Calculated properties

Within DFT (LDA), the (111) antifluorite lithium selenide surface (10.3 Å thick film) is found to have an IP of 4.7 eV. the (110) MgAgAs-type ScAuSn surface (4.5 Å thick film) was studied in DFT-PBE, where its IP equals 4.1 eV. Bi on the Te site (site 1 of 2) in a sheet of GeSb2Se2Te2 (1-in-8 replacement) was studied in SevenNet-0 (machine-learned potential) (remark: doubtful: it includes the strain energy of another functional's geometry), where its energy of substitution equals 0.6 eV. Within DFT-PBE, the (11-20) ordered Cd0.5Zn0.5Se0.5Te0.5 surface [P3m1] (4.4 Å thick film) is found to have a surface energy σ of 0.2 J m-2. Within DFT-PBE, Hf2TeSO10 [Pmc21] is found to have a calculated density of 4.530 g/cc, a mean NN distance of 1.730 Å, a unit cell dimension a of 5.735 Å, a cell parameter along the b axis of 7.186 Å, a c of 12.04 Å and an average nearest-neighbor distance around S (CN = 4) of 1.495 Å. the (11-20) ordered Mg0.5Zn0.5Se surface [R3m] (8.1 Å thick film) was studied in DFT-r2SCAN, where its electron affinity equals 3.3 eV. Within DFT-PBE, the (10-10) Ti2CN surface [P-3m1] (7.8 Å thick film) is found to have a surface energy σ of 2.4 J m-2. Within DFT-PBEsol, Ga on the Nb site in NbSi3C4 [P3m1] (1-in-4 replacement) is found to have a density of states within about 0.4 eV of the Fermi energy of 0.155 states/eV per atom. Experimentally, CaMoO4 (I41/a) has a band gap of 4.5 eV (tetragonal scheelite, single crystal, optical absorption). Within HSE06@PBE, powellite (calcium molybdate) is found to have a theoretical E_g (direct) of 5.205 eV. The (111) surface of Rh [Fm-3m] (6.5 Å film) was studied in MACE-MPA-0 (machine-learned potential), where its surface energy σ equals 1.9 J m-2. Within PBE+D3(BJ), the (11-20) SnPbGe2 surface [R3m] (8.9 Å thick film) is found to have a theoretical energy gap of 0.0 eV. Within DFT-PBE, the (010) beta-gallium(III) selenide surface (5.8 Å thick film) is found to have an electron affinity of 4.0 eV. Within optB86b-vdW, NaTiWO4 [P3m1] is found to have a total magnetic moment per atom of 0.1 μB/atom. Within optB88-vdW, a neutral Si-site vacancy (next to 4 Hf and 4 Si) in C49 hafnium disilicide [Cmcm] (Hf-rich limit, 30-atom supercell) (remark: doubtful: it includes the strain energy of another functional's geometry) is found to have a formation enthalpy of 0.5 eV. A sheet of Mo2S3Se [P21/m] (3 layers) was studied in rev-vdW-DF2 (remark: doubtful), where its IP equals 5.2 eV. A 2D sheet of ordered TaPtS3Te0.5Se0.5 was studied in DFT-PBE (remark: doubtful), where its work function equals 5.0 eV. In the lab, undoped BeO (P63mc) shows a band gap of 10.59 eV (ground-state structure, not zinc-blende). Within HSE06@PBE, a neutral O interstitial in wurtzite BeO [P63mc] (36-atom cell) is found to have a theoretical maximum bandgap in the neighbourhood of the Fermi energy of 8.426 eV and a theoretical energy separation between the highest filled and lowest empty states of 8.426 eV. A 2D sheet of boron nitride [Fmm2] (layer count 4) was studied in r2SCAN+rVV10, where its average electron effective mass equals 0.41 m_0. Within DFT-PBE, Al on the Hg site in ordered Hg0.5Zn0.5S0.5Te0.5 [R3m] (1-in-7 replacement) is found to have an energy of substitution of -1.1 eV. the (001) B20 nickel monosilicide surface [P2_13] (13.4 Å thick film) was studied in r2SCAN+rVV10 (remark: doubtful: it includes the strain energy of another functional's geometry), where its surface energy σ equals 1.1 J m-2. HfSnS2Se2 [P3m1] was studied in PBE+D3(BJ), where its unit cell dimension a equals 3.702 Å and its c equals 12.00 Å. Within GFN1-xTB (tight binding), GeC7 [P-43m] is found to have a cell volume per atom of 7 Å³ per atom. Within DFT-PBE, Mn substituting for Ti in SiTiN2 [R-3m] (1 in 7) is found to have an energy of substitution of 2.4 eV. Within r2SCAN+SOC, the (11-20) WRu surface [R-3m] (6.9 Å thick film) (remark: doubtful: it includes the strain energy of another functional's geometry) is found to have a surface energy σ of 2.9 J m-2.